crystal	space group	case	method	remark	result	experiment
Na5CuSbAs	R3m	-	PET-MAD-S 1.6 (machine-learned potential)	-	shear modulus (Hill average) 9.71 GPa; Young's modulus (Hill average) 25.76 GPa; elastic constant C11 45.36 GPa; elastic constant C12 21.92 GPa; elastic constant C13 5.96 GPa; elastic constant C33 63.50 GPa	-
AlGaP₂	P4̄m2	uniaxially strained by -1.5% along [100]	DFT (PBEsol)	without LO-TO splitting	top optical phonon 438 cm⁻¹	-
In₂HgSrGe	I4mm	-0.8% isotropic strain within the (110) plane	DFT (PBEsol)	-	volume 26 Å³ per atom	-
Pt₃NiLa₄Si₄	C2	-	MACE-MPA-0 (machine-learned potential)	-	transverse speed of sound in a polycrystal 1.885 km/s; elastic Debye temperature 224.7 K	-
Mg₆SeO₅	P31m	-	HSE06 hybrid DFT	doubtful: it includes the strain energy of another functional's geometry	energy of mixing from MgSe and MgO in the P63mc structure 72.97 meV/atom	-
AlInN₂	I4̄2d	uniaxially strained by -0.5% along [001]	AM05	-	volume 13 Å³ per atom	-
Mo6RhAg	Pm-3	-	PET-OMat-S (machine-learned potential)	-	shear modulus (Hill average) 63.65 GPa; Young's modulus (Hill average) 174.3 GPa; elastic constant C11 366.1 GPa; elastic constant C12 151.4 GPa; elastic constant C44 44.22 GPa; Poisson's ratio (Hill average) 0.370	-
InAl2N3	I-4m2	at 5 GPa	r2SCAN meta-GGA	-	lowest optical phonon at the zone centre (negative if imaginary) 160.4 cm⁻¹; mean lattice thermal conductivity at 300 K 109.4 W/(m K); lattice thermal conductivity across the c axis at 300 K 135.1 W/(m K); mean lattice thermal conductivity at 300 K with a single isotope of each element 110.3 W/(m K)	-
Co₄S₃OCl₄	P3m1	same cell size and shape as Ir₄S₃OCl₄	rVV10	without LO-TO splitting	top optical phonon 376 cm⁻¹	-
LaAcK₂S₄	P2/m	-	MACE-MPA-0 (machine-learned potential)	-	shear modulus (Hill average) 20.11 GPa; Young's modulus (Hill average) 50.19 GPa; Poisson's ratio (Hill average) 0.248; longitudinal speed of sound in a polycrystal 3.932 km/s; transverse speed of sound in a polycrystal 2.276 km/s; elastic Debye temperature 240.5 K	-
Ga₅InBSb₇	R3m	-	rev-vdW-DF2	doubtful: it includes the strain energy of another functional's geometry	energy of formation 0.1 eV per atom	-
potassium thiogallate	I4/mcm	-	r2SCAN meta-GGA	doubtful	mean electron mass 0.44 electron masses	-
CdAs2	I4122	-2.25% uniaxial strain along [110]	r2SCAN meta-GGA	-	energy relative to the unstrained cell 2.766 meV/atom; uniaxial stress, positive in tension -1.554 GPa	-
Sr₃BaS₄	P4/mmm	under an applied pressure of 2 GPa	r2SCAN0	-	volume 28 Å³ per atom	-
In₃Zr₅HfN₃	Cm	-	GAM	-	computed band gap 0.0 eV	-
Ga₂AsSb	Pmm2	-	DFT (PBEsol)	-	lowest optical phonon at the zone centre (negative if imaginary) 45.49 cm⁻¹; mean lattice thermal conductivity at 300 K 15.06 W/(m K); mean lattice thermal conductivity at 300 K with a single isotope of each element 15.28 W/(m K)	-
GaBiAg₂Te₄	I4̄	-	DFT (PBEsol)	-	computed smallest direct gap 1.084 eV	-
scandium oxyorthosilicate	Cmc2₁	-	HSE06 hybrid DFT	-	volume 11 Å³ per atom	-
Zn₄AuZr	P6/mmm	under biaxial strain of +1.6% in the (112̄0) plane, other dimensions fixed	HSE06 hybrid DFT	-	density of states within about 0.2 eV of the Fermi level 0.365 states/eV per atom; energy relative to the unstrained cell 6.277 meV/atom; mean in-plane stress, positive in tension 3.664 GPa	-
CdZn3Se2Te2	P3m1	-	DFT (PBEsol)	-	volume 27 Å³ per atom	-
AlInZr₄	P6̄m2	-	HSE06 hybrid DFT	-	density of states within about 0.2 eV of the Fermi level 0.794 states/eV per atom	-
galena (PbS)	Fm-3m	-	MACE-MPA-0 (machine-learned potential)	-	volume 27 Å³ per atom	volume = 25.98 Å³/atom (200 K, diffraction)
SnIn₅Sb₃Te	P1	-	DFT (PBEsol)	-	volume 35 Å³ per atom	-
BiTaNa₂O₆	R3	-0.8% isotropic strain within the (0001) plane	GLLB-SC	-	computed band gap 3.2 eV	-
Cu₅Rh	P4/mmm	-	r2SCAN meta-GGA	-	density of states within about 0.2 eV of the Fermi level 0.637 states/eV per atom; Drude plasma energy (mean over directions) 6.061 eV; Drude plasma energy (in the basal plane) 6.715 eV; Drude plasma energy (along c) 4.476 eV; resistivity times mean free path, ρλ (mean over directions) 8.194 10⁻¹⁶ Ω m²; resistivity times mean free path, ρλ (in the basal plane) 6.764 10⁻¹⁶ Ω m²	-
YHgO6I	P312	-	MACE-MPA-0 (machine-learned potential)	-	shear modulus (Hill average) 44.13 GPa; Young's modulus (Hill average) 118.0 GPa; elastic constant C11 193.6 GPa; elastic constant C12 122.9 GPa; elastic constant C13 78.69 GPa; elastic constant C33 159.8 GPa	-
InPO4	I41/amd	-	r2SCAN meta-GGA	-	elastic Debye temperature 539.2 K	-
Sn₂STe	Cm	-	DFT (PBEsol)	-	lattice constant a 7.390 Å; lattice constant b 4.264 Å; lattice constant c 7.306 Å; density 6.085 g/cm³; mean distance to the nearest neighbour 2.918 Å; mean distance from Te to its 6 nearest neighbours 3.119 Å	-
SnSi₅	I4̄m2	-	DFT-LDA	doubtful: the gap is so narrow that the bands may be inverted	hole mass (harmonic mean over directions) 0.179 m_e	-
Zn₂Nb₃	I4/mmm	same cell size and shape as Nb₃Au₂	r2SCAN meta-GGA	-	mean distance to the nearest neighbour 2.809 Å; mean distance from the Zn site to its 14 nearest neighbours 3.046 Å	-
Nb₂Hf₂CN₃	Pmm2	-	WC	-	computed band gap 0.0 eV	-
Ca2Zn3CdSe2Te4	C2	-	DFT-LDA	doubtful: it includes the strain energy of another functional's geometry	energy of formation -0.7 eV per atom	-